MACE-MPA-0 (machine-learned potential) run on Mg5NbO6 (space group C2/m, no. 12) finished: V/N = 10.2 Å3/atom
PET-MAD-S 1.6 (machine-learned potential) run on FrCu3S2 (space group P-3m1, no. 164) (remark: doubtful: it relaxed to a cell whose proportions differ from the given one's by over 8%) finished: V/N = 28.6 Å3/atom
DFT-r2SCAN run on magnesium selenate (space group Pmn21, no. 31) finished: V/N = 11.8 Å3/atom
DFT-r2SCAN run on ordered Mg0.5Cd0.5O (space group C2/c, no. 15) finished: V/N = 11.7 Å3/atom
DFT-r2SCAN run on KSnSb (space group P3m1, no. 156) finished: V/N = 36.9 Å3/atom; vs measured: KSnSb (P63mc): volume = 35.89 Å³/atom (diffraction)
optB88-vdW run on ordered Mo0.25W0.75 (space group Immm, no. 71), +2% (010) biaxial strain finished: V/N = 16.4 Å3/atom
DFT-r2SCAN run on BaLuB2O6 (space group R-3) finished: V/N = 13.9 Å3/atom
vdW-DF3-opt1 run on ordered CaS0.5Te0.5 (space group P4/mmm, no. 123) finished: V/N = 27.1 Å3/atom
DFT-r2SCAN run on Sc2Se2Te (space group Immm, no. 71), at 1 gigapascals finished: V/N = 26.6 Å3/atom
r2SCAN+SOC run on HfPbSi2CGe3 (space group Cm) finished: V/N = 20.8 Å3/atom
DFT-PBEsol run on Cu2Al2Te3S (space group C2, no. 5) finished: V/N = 24.3 Å3/atom
DFT-HSE06 run on chalcopyrite silver gallium ditelluride, -1.5% uniaxial deformation along [110] finished: V/N = 30.7 Å3/atom; vs measured: unstrained AgGaTe2 (I-42d): volume = 29.51 Å³/atom (diffraction)
DFT-PBEsol run on Ba2In2O5 (space group P21/c) finished: V/N = 22.5 Å3/atom; vs measured: Ba2In2O5 (Ima2): volume = 16.97 Å³/atom (diffraction)
DFT-HSE06 run on indium metal (space group Im-3m, no. 229) finished: V/N = 27.0 Å3/atom; vs measured: In (I4/mmm): volume = 26.14 Å³/atom (diffraction)
optB88-vdW run on SrPb2SiCl2 (space group Immm) finished: V/N = 32.3 Å3/atom
DFT-r2SCAN run on YbAg2Si2 (space group Fmmm) finished: V/N = 18.5 Å3/atom